DFT results

Task: estimate the r²SCAN+rVV10 result for Na2PbCl6 (P21/c).
Answer: crystallographic density D_x 3.46 g cm⁻³, E_compound − E_competing phases 19 meV/atom and cohesive energy of the solid 2.94 eV/atom

Q: What does r2SCAN give for CaBe2Ge2-type Co₂UP₂ (remark: the magnetic order is undecided)?
A: The net magnetic moment μ is 0.00 μB/atom.

Q: What does PBE give for NiYSb (P6₃mc)?
A: The net magnetic moment μ is 0.00 μB/atom.

Measurements on Rh2PrGe2 (I4/mmm) find a volume of 17.95 Å³/atom (diffraction).
Q: What does PBE give for Rh₂PrGe₂ (I4/mmm)?
A: The volume is 18.6 Å³ per atom.

Q: What does HSE06+D3 give for AuHgTlSe₂ (P2/c)?
A: The net magnetic moment μ is 0.00 μB/atom.

Q: What does r²SCAN+rVV10 give for BaZnO₄H₄ (P4bm)?
A: The net magnetic moment μ is 0.00 μB/atom.

Task: estimate the PBEsol+DMFT at 600 K, paramagnetic result for 1:2 ordered perovskite Nb₂CoBa₃O₉.
Answer: largest DMFT instantaneous local moment m_inst along the spin quantisation axis 2.89 Bohr magnetons, largest dynamically screened local magnetic moment along a single axis in the paramagnetic phase (DMFT) 2.9 Bohr magnetons and paramagnetic DFT+DMFT gap 2.2 eV

Task: estimate the HSE06 result for Ca2MgN2 (I4/mmm).
Answer: calculated direct band gap 0.39 eV

Q: What does PBE give for PtMgSi (Pnma)?
A: The E_form is -0.72 eV/atom.

Task: estimate the HSE06 result for PtHg₂I₆ (P2₁/c).
Answer: calculated bandgap energy 1.54 eV

Task: estimate the r2SCAN result for CuMg₂ (I4/mcm).
Answer: crystallographic density D_x 3.49 g cm⁻³, E_compound − E_competing phases 8 meV/atom, cohesive energy of the solid 2.53 eV/atom and density of states at the Fermi energy 0.33 per eV per atom

Task: estimate the r2SCAN result for YBCS (Immm).
Answer: E_form -1.10 eV/atom

Q: What does PBE give for Sn₂Ni₂Y (P2₁/m)?
A: The bulk modulus K is 98 GPa.

Q: What does r2SCAN give for GaNiMg₂ (Fm3̄m)?
A: The shear modulus of elasticity is 27 GPa and the Young's modulus E is 74 GPa.

Task: estimate the r2SCAN result for MnSc₂Si₂ (C2/m).
Answer: net magnetic moment μ 0.00 μB/atom

Task: estimate the r2SCAN result for Sr2AsF (P3m1).
Answer: net magnetic moment μ 0.00 μB/atom

Q: What does PBEsol give for Y2Ru3Al (P63/mmc)?
A: The E_form is -0.40 eV/atom.

Task: estimate the r²SCAN+rVV10 result for BiAs₂Te₃I₃ (C2/m).
Answer: E_form -0.20 eV/atom

Q: What does PBE give for Ni₂Co₃Y (P6/mmm)?
A: The crystallographic density D_x is 7.73 g cm⁻³, the E_compound − E_competing phases is 40 meV/atom, the cohesive energy of the solid is 4.99 eV/atom and the density of states at the Fermi energy is 1.30 per eV per atom.

Task: estimate the PBE result for HgTiB (P3̄m1).
Answer: crystallographic density D_x 9.97 g cm⁻³, E_compound − E_competing phases 16 meV/atom, cohesive energy of the solid 4.45 eV/atom and density of states at the Fermi energy 0.25 per eV per atom

Task: estimate the HSE06+D3 result for PbFCl-type SrIF.
Answer: calculated direct band gap 5.33 eV, crystallographic density D_x 5.14 g cm⁻³ and E_compound − E_competing phases -57 meV/atom

Q: What does PBE give for NiK₂H₇ (R3̄m)?
A: The crystallographic density D_x is 1.80 g cm⁻³ and the cohesive energy of the solid is 2.42 eV/atom.

Q: What does PBE give for CaKSb (Pnma)?
A: The crystallographic density D_x is 3.03 g cm⁻³, the E_compound − E_competing phases is 5 meV/atom and the cohesive energy of the solid is 2.63 eV/atom.

Measurements on LaP (Fm-3m) find a formation enthalpy of -72.2 kcal/mol (NaCl type).
Q: What does PBE give for NaCl-type LaP?
A: The E_form is -1.59 eV/atom.

Task: estimate the r²SCAN+rVV10 result for YCa₃Sb₃ (C2).
Answer: E_compound − E_competing phases -24 meV/atom

Task: estimate the r2SCAN result for SrEuGe2 (Amm2).
Answer: crystallographic density D_x 5.79 g cm⁻³, E_compound − E_competing phases 16 meV/atom, cohesive energy of the solid 3.68 eV/atom and density of states at the Fermi energy 0.47 per eV per atom

Q: What does r2SCAN give for Gd₂C (R3̄m)?
A: The crystallographic density D_x is 7.67 g cm⁻³, the E_compound − E_competing phases is -108 meV/atom, the cohesive energy of the solid is 5.55 eV/atom and the density of states at the Fermi energy is 0.35 per eV per atom.

Q: What does r²SCAN+rVV10 give for SrSb₂O₄ (C2/c)?
A: The volume is 15.4 Å³ per atom.

Task: estimate the r2SCAN result for WZnNa₂O₅ (P4/nmm).
Answer: volume 13.4 Å³ per atom

Q: What does r²SCAN+D4 give for CdBiO₂I (I4mm)?
A: The net magnetic moment μ is 0.00 μB/atom.

Task: estimate the HSE06 result for PtSiS (P213).
Answer: calculated direct band gap 2.21 eV

Q: What does r2SCAN give for SnPdTh (F4̄3m)?
A: The net magnetic moment μ is 0.00 μB/atom.